Compound	Space group	System	experiment	Method	Calculated E_g [eV]
HfZrNi2Au	Cmmm	-	-	BEEF-vdW	0.00
Mo3Nb7	C2/m, no. 12	on the lattice of Ta3Nb7	-	HISS	0.00
PNO	Cc, no. 9	-	-	AM05	4.81
Pb2Zn2SeTe3	P3m1, no. 156	-	-	PBEsol+D3(BJ)	0.40
GaScO3	R3m, no. 160	on the lattice of GaAlO3	-	HSE06 hybrid DFT	4.66
Cr2AlN	P63/mmc, no. 194	-	-	HSEsol	0.00
Ti2CoPd2Si4	P-3m1, no. 164	-0.8% uniaxial strain along [11-20]	-	HSE06 hybrid DFT	0.00
Co2MnGa	P4/mmm, no. 123	started as P4/mmm (form 1)	Co2MnGa (Fm-3m): band gap = 0 eV (a metal, no gap)	SCAN	0.00
Sc3Y2Ga2N7	R3m, no. 160	at 3 GPa	-	GGA-PBEsol	0.31
C2H8N4O3	P21/c, no. 14	-	-	HSE06+D3(BJ)	7.00
stannous telluride (SnTe)	Pnma, no. 62	+2.4% biaxial strain in the (100) plane, other dimensions held	unstrained SnTe (rock salt): band gap = 0.18 eV (300 K, direct)	HSE06 hybrid DFT	0.95
K2ZrPoO6	P4/mmm	P4/mmm order with 33% unlike pairs	-	TPSS	0.00
AuSi4	Ccce, no. 68	-	-	HSE03	0.00
Nb5MnIr4	P4/mmm, no. 123	-	-	HSE06 hybrid DFT	0.00
BaCu2O2	I41/amd	-3% biaxial strain in the (110) plane	-	HSE06 hybrid DFT	2.36
Ag5Sn2	P-1, no. 2	-0.8% biaxial strain in the (010) plane	-	GGA-PBEsol	0.00
BaAl2Ga2O7	P63/m, no. 176	at 4.5 GPa	-	HSE06 hybrid DFT	6.00
2H-MoS2	P63/mmc	at 2 GPa	-	HSEsol	1.28
PtNi4Al5	P4/m, no. 83	-	-	rMS-RPBEl	0.00
Pb3HgTe4	P1, no. 1	-	-	AM05	0.69
CeZnIn	P63/mmc	+2.25% biaxial strain in the (11-20) plane	-	mBEEF	0.00
Ti2MnIn	P4/mmm, no. 123	-	-	GGA-PBEsol	0.00
ScCoZn	Imma, no. 74	+2% biaxial strain in the (100) plane, other dimensions held	-	GGA-PBEsol	0.00
cobalt phosphoselenide (CoPSe)	P21/c, no. 14	-	-	HSE06 hybrid DFT	0.92
Rb3CrTe4	I-43m, no. 217	-1.5% biaxial strain in the (001) plane	-	r²SCAN+rVV10	0.00
Hf3TeSeS4	-	2D sheet	-	HSE06@PBE	1.65
Hf7SiC2N2	Pmm2, no. 25	-	-	HSE06 hybrid DFT	0.00
Hf3Pt2NiAl3	P-62m, no. 189	-	-	PBEsol+DMFT	0.00
Mg2ZrSnN4	P2/m, no. 10	-	-	r²SCANh	2.66
SrCuO2	Cmmm	-	SrCuO2 (Cmcm): optical gap = 1.42 eV (roughly, for light polarised along the Cu–O chains, at 300 K, by optical absorption and photoreflectance, on a single crystal)	PBEsol+DMFT	0.60
TiTaNbMo6	P312, no. 149	+1.5% biaxial strain in the (0001) plane	-	r2SCAN meta-GGA	0.00
In2Al3AsP4	R3m	+0.8% biaxial strain in the (0001) plane	-	HSE06 hybrid DFT	1.55